Computed values

Al5GaP6 in P31m
functional: PBE0@PBE
theoretical E_gap: 3.11 eV

NaLiNb2O6 in R3, (0001) in-plane biaxial strain of -2%
functional: DFT-PBEsol
theoretical E_gap: 3.18 eV

Eu3Pd5Si in Imma
functional: PBE+U
E_f: -0.67 eV/atom

thallium bismuth disulfide (TlBiS2) in R-3m, (0001) in-plane biaxial strain of -0.75%
functional: PET-OMat-S (machine-learned potential)
remark: without LO-TO splitting
highest-frequency Γ mode without LO–TO splitting: 238 cm⁻¹

Al2AsSb in P-4m2
functional: DFT (r2SCAN)
remark: without LO-TO splitting
highest-frequency Γ mode without LO–TO splitting: 364 cm⁻¹

ordered TiS1.5Se0.5 in P3m1, same cell size and shape as Mo2S3Se
functional: DFT-PBEsol
theoretical E_gap: 0.00 eV

ordered Ge0.5Si0.5O2 in C222_1, (010) in-plane biaxial strain of +0.5%
functional: MACE-MPA-0 (machine-learned potential)
min. optical phonon freq. at Γ (imag. as negative): 45.34 cm⁻¹

Ge2NPO in Cc, (001) in-plane biaxial strain of +1.2%
functional: DFT-PBEsol
atomic volume: 16.7 Å^3/atom

YGaN2 in Cm, on the lattice of InGaN2
functional: HSE06@PBE
theoretical E_gap: 2.99 eV

Ru2FeTa in Fm-3m
functional: DFT (r2SCAN)
atomic volume: 14.5 Å^3/atom

common salt (NaCl) in Fm-3m, same cell size and shape as NaBr
functional: SCAN
theoretical E_gap: 5.30 eV
experimental value: unstrained NaCl (NaCl type, Fm-3m): band gap = 8.5 eV

platinum monogermanide (PtGe) in F-43m
functional: DFT-PBE
density of states within about 0.2 eV of the Fermi energy: 0.424 states/eV per atom
avg. Fermi velocity vF: 9.418 10⁵ m/s

hexagonal Laves phase ScFe2, FM
functional: WC
theoretical E_gap: 0.00 eV

Fe2Co3Ni3 in P-4m2
functional: DFT (LDA)
lattice parameter a: 3.462 angstrom
c lattice constant: 6.806 angstrom
ρ_calc: 9.456 g/cc
mean distance to the closest neighbouring atom: 2.420 angstrom
shortest Co–X distance (X in the first shell): 2.419 angstrom
maximum distance from Co to its first-shell neighbors: 2.448 angstrom

nickel hexathiohypodiphosphate (NiPS3), freestanding sheet, in-plane εxx = εyy = +4.5%
functional: WC
remark: doubtful
density of states within about 0.2 eV of the Fermi energy: 0.671 states/eV per atom

WMoN2 in Pmm2, +1% biaxial strain in the (010) plane, other dimensions held
functional: DFT (LDA)
density of states within about 0.2 eV of the Fermi energy: 0.512 states/eV per atom
avg. Fermi velocity vF: 5.583 10⁵ m/s
strain energy Es: 4.673 meV atom⁻¹
average in-plane stress (tensile positive): 8.513 GPa

black arsenic, external pressure of 2 GPa
functional: vdW-DF-C09
atomic volume: 21.5 Å^3/atom
experimental value: As (Cmce) at ambient pressure: volume = 22.43 Å³/atom (diffraction)

SrCaHf2O6 in I-42m, -3.6% biaxial strain in the (001) plane, other dimensions held
functional: DFT (LDA)
strain energy Es: 43.15 meV atom⁻¹
average in-plane stress (tensile positive): -16.41 GPa

Co2NiSi6 in Cmmm
functional: DFT-PBEsol
atomic volume: 12.6 Å^3/atom

Co6HfZr2Si6 in C2/m, (001) in-plane biaxial strain of -0.8%
functional: DFT (r2SCAN)
lattice parameter a: 14.10 angstrom
unit-cell edge length b: 5.209 angstrom
c lattice constant: 5.485 angstrom
ρ_calc: 7.489 g/cc
mean distance to the closest neighbouring atom: 2.338 angstrom
shortest Zr–X distance (X in the first shell): 2.845 angstrom

α-lithium metaborate, under uniaxial strain of -2.25% in the [001] direction
functional: SevenNet-l3i5 (machine-learned potential)
remark: doubtful: it relaxed to a cell whose proportions differ from the given one's by over 8%
strain energy Es: 0.669 meV atom⁻¹
uniaxial stress (+ tensile, − compressive): -0.937 GPa

Mo2SSe3, sheet
functional: DFT (LDA)
remark: doubtful
E_vac − E_CBM: 3.95 eV

rock salt lanthanum monoarsenide in Fm-3m, under uniaxial strain of +1% in the [111] direction
functional: DFT-PBE
remark: without LO-TO splitting
highest-frequency Γ mode without LO–TO splitting: 122 cm⁻¹

ordered Cd0.5Hg0.5Se in P-4m2, (001) in-plane biaxial strain of -1%
functional: PBE+D3(BJ)
strain energy Es: 0.632 meV atom⁻¹
average in-plane stress (tensile positive): -0.357 GPa